Calculated properties

| Compound | Symmetry | System | Method | Remark | Result | measured |
|---|---|---|---|---|---|---|
| WHfO5 | Cm, no. 8 | - | PBE | doubtful | harmonic mean of the directional hole effective masses 3.220 m0 | - |
| CeN | Fm-3m | - | PBEsol | - | DOS within ~0.2 eV of EF 1.214 states/eV per atom; Fermi-surface average of vF 2.359 10⁵ m/s | - |
| BiTlCs2F6 | Fm-3m, no. 225 | - | LDA | without LO-TO splitting | highest optical phonon frequency at Γ 470 1/cm | - |
| AlIn2As3 | P3m1, no. 156 | - | PBE | - | heat of formation -0.31 eV per atom | - |
| thenardite (Na2SO4) | Fddd | +1.5% biaxial strain in the (001) plane | PET-OMAD-S (machine-learned potential) | - | atomic volume 13.1 Å3/atom | unstrained Na2SO4 (Fddd): volume = 12.67 Å³/atom (diffraction) |
| WTiLi2O6 | R3, no. 146 | - | PW91 | without LO-TO splitting | highest optical phonon frequency at Γ 815 1/cm | - |
| Sn3Ag2Au3Pt4 | P-3m1, no. 164 | - | PBEsol | - | DOS within ~0.4 eV of EF 0.404 states/eV per atom | - |
| B3 HfN | - | -2.4% (001) biaxial strain | PET-MAD-S 1.6 (machine-learned potential) | - | atomic volume 14.4 Å3/atom | unstrained HfN (Fm-3m): volume = 11.53 Å³/atom (diffraction) |
| Sn2F3I | Cmcm | +1% uniaxial strain along [100] | PBEsol | - | atomic volume 21.8 Å3/atom | unstrained Sn2F3I (Cmcm): volume = 22.97 Å³/atom (diffraction) |
| VIr2RuO8 | Cmm2, no. 35 | cell parameters taken from RuIr2NbO8 | PBE+U | - | total magnetic moment per atom 0.05 μ_B/atom | - |
| NiRuGe2 | P4/mmm, no. 123 | [110]–[001] shear strain: +1.8% | PBEsol | - | average nearest-neighbor distance 2.523 angstrom; minimum first-shell coordination distance d_min of Ge 2.501 angstrom; maximum distance from Ge to its first-shell neighbors 3.009 angstrom | - |
| Ti2GeO6 | C222 | - | PBEsol | - | calculated direct gap Eg,dir 3.749 eV | - |
| TaSbO5 | P1, no. 1 | ordered, space group P1, 67% unlike pairs | MACE-MPA-0 (machine-learned potential) | doubtful | configurational energy (Pm ordering taken as zero) -15.21 meV per atom | - |
| AlGaCu2O4 | P-3m1, no. 164 | (0001) plane strained biaxially by -3%, remaining dimensions unchanged | PBEsol | - | electron effective mass m* 0.56 m0 | - |
| NiTiSi | F-43m, no. 216 | - | MACE-MPA-0 (machine-learned potential) | without LO-TO splitting | highest optical phonon frequency at Γ 316 1/cm | - |
| ZrHfPb2O6 | P4mm, no. 99 | - | PBEsol | - | harmonic mean of the directional hole effective masses 0.560 m0 | - |